DFT results

Formula & Symmetry & Functional & Result & experimental value \\
\hline
CeOs$_{4}$P$_{12}$ & Im$\bar{3}$, #204 & revTPSS & volume 15.3 Å³/atom & - \\
HgIn$_{2}$Te$_{4}$ & I$\bar{4}$2m, #121 & GGA-PBEsol & elastic constant C33 38.3 GPa; elastic constant C44 18.4 GPa; elastic constant C66 24.7 GPa & C33 = 44.7 GPa (defect stannite, single crystal, ultrasonic pulse superposition), C44 = 21.4 GPa (defect stannite, single crystal, 77 K, ultrasonic), C66 = 24.1 GPa (defect stannite, single crystal, ultrasonic pulse superposition) \\
vulcanite CuTe & Pmmn, #59 & MS2 & formation energy -0.07 eV/atom & formation enthalpy = -0.13 eV/atom (298 K) \\
α-Ti & P6$_{3}$/mmc, #194 & rev-vdW-DF2 & isotropic shear modulus 46.5 GPa; isotropic Young's modulus 123 GPa; isotropic Poisson's ratio 0.324; elastic constant C11 181 GPa; elastic constant C12 84.5 GPa; elastic constant C13 81.2 GPa & shear modulus = 44.8 GPa (polycrystal, annealed), Young's modulus = 120 GPa (hcp), Poisson's ratio = 0.34 (>99% pure), C11 = 162 GPa (hcp, single crystal), C12 = 92 GPa (α, hexagonal close-packed, single crystal, 298 K, adiabatic), C13 = 69 GPa (hcp alpha, single crystal, ultrasonic) \\